DFT results

Compound, Symmetry, System, experiment, Theory, Calculated bandgap [eV]
pyrite-type magnesium peroxide, -, start: r²SCAN, "MgO2 (Pa-3): optical gap 4.41 eV (nanostructure, UV-Vis absorption)", GW (G0W0@r²SCAN), 8.15
Si(SO4)2, C2/c, -, -, DD-RSH-CAM, 11.25
Pd₅Te₂, C2/m, -, -, r2SCAN meta-GGA, 0.00
CaGd₄O₇, C2/m, -, -, r2SCAN meta-GGA, 3.65
Lu₂MgS₄, Fd3̄m, -, -, HSE06 hybrid DFT, 2.88
In₂AsP, P4̄m2, -, -, DD-r²SCANH with spin-orbit coupling, 0.90
B₂AsP, I4̄2d, -, -, HSE06+D3, 1.83
BeGeAsP, Cc, -, -, DD-r²SCANH with spin-orbit coupling, 1.35